[r²SCAN+U] PbCu₃O₄ (Pm-3n): volume per atom = 12 Å³ per atom
[r2SCAN] triclinic CaSi₂O₅: volume per atom = 10 Å³ per atom [measured: CaSi2O5 (C2/c): volume = 10.00 Å³/atom (diffraction)]